Calculated properties

Task: estimate the r2SCAN+U result for magnesium tungstate [P-43m, cubic].
Answer: formation enthalpy -2.45 eV per atom
In the lab, MgWO4 (P2/c) shows a formation enthalpy of -345.2 kcal/mol (298 K).

Q: What does r2SCAN+U give for Ni3MnSc4O12 [P-1]?
A: The formation enthalpy is -2.60 eV per atom.

Q: What does r2SCAN give for Dy6ErS8 [Fm-3m, cubic]?
A: The formation enthalpy is -2.35 eV per atom.

Task: estimate the r2SCAN result for ZnCoS2 [P-4m2, tetragonal].
Answer: formation enthalpy -0.74 eV per atom

Task: estimate the r2SCAN result for LiCa2AlSi2 [P21/m, monoclinic].
Answer: formation enthalpy -0.50 eV per atom

Task: estimate the r2SCANh result for Zn10Si9As16Te4 [I-4, tetragonal].
Answer: formation enthalpy -0.30 eV per atom

Task: estimate the r2SCAN result for L12 TiAl3 [Pm-3m].
Answer: formation enthalpy -0.41 eV per atom
Experimentally, TiAl3 (DO22, I4/mmm) has a formation enthalpy of -146.4 kJ/mol (298 K).

Task: estimate the r2SCAN+rVV10 result for calcium peroxide [I4/mmm, tetragonal].
Answer: formation enthalpy -2.15 eV per atom
When it is measured, the formation enthalpy is -661 kJ/mol, or -2.28 eV/atom (298 K).

Task: estimate the r2SCAN result for Rh2Ir [P63/mmc].
Answer: formation enthalpy 0.01 eV per atom

Task: estimate the r2SCAN result for LiAlSiTe4 [Pm, monoclinic].
Answer: formation enthalpy -0.45 eV per atom

Task: estimate the HSE06 result for Sc3Hf2Pt2Au3Sn5 [Imm2, orthorhombic].
Answer: formation enthalpy -0.94 eV per atom

Task: estimate the r2SCAN result for gallium antimonate [P21/c, monoclinic].
Answer: formation enthalpy -1.79 eV per atom

Task: estimate the r2SCAN result for Bi2SbTe3 [P-3m1, trigonal].
Answer: formation enthalpy -0.17 eV per atom

Q: What does r2SCAN+rVV10 give for BiInSi2Te6 [P312, trigonal]?
A: The formation enthalpy is -0.26 eV per atom.

Q: What does HSE06 give for copper germanium selenide [Pnma, orthorhombic]?
A: The formation enthalpy is -0.32 eV per atom.
When Cu2GeSe3 (Cc) is measured, the formation enthalpy is -0.3004 eV/atom (powder, 298 K, EMF with a solid Cu+ electrolyte).

Task: estimate the r2SCAN result for PbLa10S16 [P-4].
Answer: formation enthalpy -2.37 eV per atom

Task: estimate the HSE06 result for Sr3Bi4CdO12 [P1].
Answer: formation enthalpy -1.57 eV per atom

Q: What does r2SCAN+U give for VSbO3 [Pnma, orthorhombic]?
A: The formation enthalpy is -1.84 eV per atom.

Task: estimate the r2SCAN result for ThCr2Si2-type LaCo2Si2.
Answer: formation enthalpy -0.65 eV per atom

Q: What does vdW-DF3-opt2 give for titanium hydride [R-3m, rhombohedral]?
A: The formation enthalpy is -0.54 eV per atom.
Experiment gives TiH2 (phase not stated) a formation enthalpy of -144.35 kJ/mol (298 K).

Q: What does r2SCAN+rVV10 give for VTe4 [P4/mcc, tetragonal]?
A: The formation enthalpy is -0.24 eV per atom.

Task: estimate the r2SCAN result for HfZrN2 [P4/mmm].
Answer: formation enthalpy -1.93 eV per atom

Q: What does r2SCAN give for Ag4SbAsS6 [Cm]?
A: The formation enthalpy is -0.15 eV per atom.

Q: What does r2SCAN+rVV10 give for Pb4AsP3 [P-1, triclinic]?
A: The formation enthalpy is -0.06 eV per atom.

Task: estimate the r2SCAN+rVV10 result for TmMgAgAs2 [P3m1].
Answer: formation enthalpy -0.94 eV per atom

Q: What does r2SCAN give for BaLuYTiO6 [Pc, monoclinic]?
A: The formation enthalpy is -3.56 eV per atom.

Q: What does r2SCAN+rVV10 give for SrSc2S4 [Pnma, orthorhombic]?
A: The formation enthalpy is -2.34 eV per atom.

Q: What does r2SCAN give for dihafnium selenide [P63/mmc, hexagonal]?
A: The formation enthalpy is -0.93 eV per atom.

Task: estimate the r2SCAN+rVV10 result for CsRb2TlRe4Te10 [R3, rhombohedral].
Answer: formation enthalpy -0.46 eV per atom

Task: estimate the r2SCAN result for YAlSe [P4/nmm, tetragonal].
Answer: formation enthalpy -1.17 eV per atom

Q: What does HSE06 give for AgPN2 [I-42d, tetragonal]?
A: The formation enthalpy is -0.10 eV per atom.

Q: What does r2SCAN give for TiZn3Si [P4/nmm]?
A: The formation enthalpy is -0.22 eV per atom.